formula & space group & system & theory & remark & result & experiment \\
\hline
wurtzite AlN & P63mc & -4.5% uniaxial strain along [11-20], other dimensions held & PBE & without LO-TO splitting & highest Γ-point phonon frequency 739 cm^-1 & AlN (F-43m): highest zone-centre phonon = 646 cm⁻¹ (film, infrared spectroscopic ellipsometry) \\
MgSc2S4 thiospinel & - & - & PET-MAD-S 1.6 (machine-learned potential) & - & minimum optical phonon frequency ω_min at the Γ point (imaginary modes negative) 103.0 cm^-1 & - \\
SnSi7C8 & R3m & +3% biaxial strain in the (0001) plane & LDA & - & theoretical band-gap energy 0.9 eV & - \\
Al4NAs2Sb & Pmm2 & - & PET-OMAD-S (machine-learned potential) & - & G_Hill 31.44 GPa; aggregate Young's modulus Y (VRH) 83.25 GPa; Poisson's ratio (Voigt–Reuss–Hill average) 0.324; longitudinal sound speed in the polycrystalline material 5.448 km s⁻¹; S-wave velocity of the polycrystalline material 2.779 km s⁻¹; θD from the mean sound velocity 341.1 K & - \\
Ta3SbO10 & Pmm2 & - & optB88-vdW & - & hole eff. mass (directional harmonic avg.) 2.020 m_0 & - \\
Ga3PAs2 & Imm2 & - & PET-OMAD-S (machine-learned potential) & without LO-TO splitting & highest Γ-point phonon frequency 351 cm^-1 & - \\
orthorhombic LaScO3 & - & +4.5% uniaxial strain along [100] & PBEsol & - & maximum distance from O to its first-shell neighbors 2.510 Å; mean transverse normal strain -1.275 % & - \\
Sc2InN3 & Immm & at 6 GPa & r2SCAN+rVV10 & - & theoretical lowest direct bandgap 2.053 eV & - \\
OsIrSe4 & P2/m & - & optB88-vdW & - & theoretical band-gap energy 0.0 eV & - \\
Ge3Si3N8 & C2 & +2% biaxial strain in the (010) plane & PBEsol & - & elastic strain energy 7.930 meV per atom; ⟨σ∥⟩ (tension positive) 6.178 GPa & - \\
ordered GaP0.5As0.5 & R3m & - & PET-OMat-S (machine-learned potential) & - & formation energy -0.4 eV/atom & - \\
ordered Hf0.6Zr0.4Se2 & P-3m1 & -0.5% biaxial strain in the (0001) plane & PBE+D3(BJ) & - & minimum optical phonon frequency ω_min at the Γ point (imaginary modes negative) 14.52 cm^-1 & - \\